According to r2SCAN+rVV10, tetragonal Zr₂SiAsTe₂ in P-4m2, #115 has a states at the Fermi level per eV per atom of its element (Zr 4d) of 0.44, a states at the Fermi level per eV per atom of its element (Si 3p) of 0.16, a states at the Fermi level per eV per atom of its element (As 4s) of 0.015, a states at the Fermi level per eV per atom of its element (As 4p) of 0.078, a states at the Fermi level per eV per atom of its element (Te 5s) of 0.007 and a states at the Fermi level per eV per atom of its element (Te 5p) of 0.079.
At the r2SCAN+rVV10 level, tetragonal Y₄CSb₂ in I4/mmm, #139 shows a theoretical band gap with spin-orbit coupling of 0.00 eV.
At the r2SCAN level, Mn2Pt8P in P4/mmm shows a permittivity at 633 nm (ε1) of -3.5 and a permittivity at 633 nm (ε2) of 28.
At the r2SCAN+rVV10 level, AgOs2F12 in P-1 shows a states at the Fermi level of 0.29 per eV per atom.
According to r2SCAN, In2TiTa2S6 in C2/m has an interband ε2 (3 eV) of 6.8 and an interband ε2 (5 eV) of 8.3.
At the r2SCAN+rVV10 level, triclinic C₂₈H₂₈N₂O₄ in P-1, #2 shows a mean Bader basin volume (C) of 9.7 Å³, a mean Bader basin volume (H) of 6.3 Å³, a mean Bader basin volume (O) of 14.7 Å³ and a mean Bader basin volume (N) of 12.8 Å³.
At the r2SCAN+rVV10 level, tetragonal Tl₂CdSiS₄ in I-42m, #121 shows an electron mass (in the ab plane) of 0.82 m_e and an electron mass (along c) of 0.20 m_e.
At the HSE06 level, cubic LiCu₃TiS₄ in P-43m, #215 shows a theoretical band gap of 2.58 eV. Measurements on it find a band gap of 2.23 eV (powder, diffuse reflectance).